| Compound | Space group | System | Theory | Remark | Result | experiment |
|---|---|---|---|---|---|---|
| Al2 Fe1 La3 O9 | Cmmm | uniaxially strained by +0.8% along [010] | DFT-r2SCAN | - | a 5.402 Å; cell length b 16.37 Å; c 3.828 Å; density ρ 6.577 g/cm³; average distance from each atom to its closest neighbor 2.046 Å; min. La–1NN distance 2.652 Å | - |
| SbPOCl8 | Pnma | - | rVV10 | without LO-TO splitting | ω_max(Γ) 1090 cm-1 | - |
| C7H4Cl2Se | P2_1/m | - | r²SCAN+D3(BJ)-ATM | doubtful | static relative permittivity 5 | - |
| As1 C2 Se1 V4 | P-6m2 | - | MACE-MPA-0 (machine-learned potential) | - | enthalpy of formation -0.6 eV atom⁻¹ | - |
| O8 Sr1 Ti1 V2 | P-3m1 | +3.6% biaxial strain parallel to (11-20) | DD-r²SCANH | - | calculated energy gap 4.4 eV | - |
| normal spinel magnesium aluminum oxide | - | uniaxially strained by +0.75% along [111] | DFT-r2SCAN | - | V/N 9 A^3/atom | unstrained MgAl2O4 (Fd-3m): volume = 9.42 Å³/atom (diffraction) |
| C2 Ge3 Pb1 | P3m1 | - | DFT-r2SCAN | - | V/N 18 A^3/atom | - |
| Ag1 Ni1 Ti4 | P4/mmm | -1% biaxial strain parallel to (110) | HSEsol | - | V/N 15 A^3/atom | - |
| Cu1 Ni2 Pb1 | Fm-3m | - | DFT-HSE06 | - | V/N 14 A^3/atom | - |
| silicon dioxide (SiO2) | P6_322 | - | DFT-HSE06 | - | calculated minimum direct band gap 7.314 eV | SiO2 (P42/mnm): optical gap = 8.75 eV (single crystal, 290 K, optical absorption threshold) |
| F2 Te1 Th1 | Pmmn | - | DFT-r2SCAN | doubtful | electron effective mass 3.42 m₀ | - |
| 2H-niobium disulphide | - | - | rVV10 | - | enthalpy of formation -1.2 eV atom⁻¹ | NbS2 (phase not stated): formation enthalpy = -356 kJ/mol (298.15 K) |
| As1 Li3 S1 Se3 | Cm | - | HSE12 | doubtful: a label or description may not fit the structure that was computed | calculated energy gap 2.9 eV | - |
| C4H12Br6O4Ta2 | P-1 | at 0.5 GPa | r²SCAN+D3(BJ) | doubtful: two programs disagree under rVV10 | electron effective mass 7.63 m₀ | - |
| MgGa6Al | P4/mmm | at 7.5 GPa | DFT-r2SCAN | doubtful: the k-mesh, or the interpolation on it, may be too coarse | a 3.909 Å; c 8.295 Å; average distance from each atom to its closest neighbor 2.764 Å; min. Mg–1NN distance 2.764 Å; longest Mg bond length in the first coordination shell 2.863 Å | - |
| Ca1 O6 Pb1 Se1 | P312 | - | DFT-PBEsol | - | V/N 13 A^3/atom | - |